Computed values

La3N4Y (No. 217)
functional: r2SCAN meta-GGA
volume: 18 Å³ per atom

ordered Sb2Se2.5S0.5 (No. 11)
functional: r²SCAN+rVV10
volume: 27 Å³ per atom

Al2WCN2 (P3m1)
functional: DFT (PBEsol)
volume: 10 Å³ per atom

CuFe2Ni3 (No. 65)
functional: r2SCAN meta-GGA
volume: 11 Å³ per atom

O6Sb2W (No. 41), non-spin-polarized
functional: r2SCAN meta-GGA
volume: 14 Å³ per atom
expt.: O6Sb2W (P-1): volume 14.04 Å³/atom (295 K, diffraction)

ordered W0.5Mo0.5O2 (No. 187)
functional: r²SCAN+U
volume: 12 Å³ per atom

As2CuTe2 (No. 166)
functional: rev-vdW-DF2
volume: 22 Å³ per atom

YZr9O20 (P1)
functional: r2SCAN meta-GGA
volume: 12 Å³ per atom

B3LuO6 (No. 9)
functional: r2SCAN meta-GGA
volume: 11 Å³ per atom

Ga3MgN5Zr (No. 160)
functional: r2SCAN meta-GGA
volume: 12 Å³ per atom

Ga15P5Se11 (No. 8)
functional: r²SCAN+rVV10
volume: 23 Å³ per atom

Ga10O15Se2W (No. 6)
functional: HSE06+D3
volume: 11 Å³ per atom

Ti3InO (Pm-3m)
functional: r2SCAN meta-GGA
volume: 15 Å³ per atom

nickel oxide (NiO) (No. 164)
functional: r²SCAN+U
volume: 10 Å³ per atom
expt.: NiO (Fm-3m): volume 9.11 Å³/atom (diffraction)

BaIrP (No. 198)
functional: r²SCAN+rVV10
volume: 23 Å³ per atom

Zr2TiS3Cl3 (Pmmn)
functional: r²SCAN+rVV10
volume: 22 Å³ per atom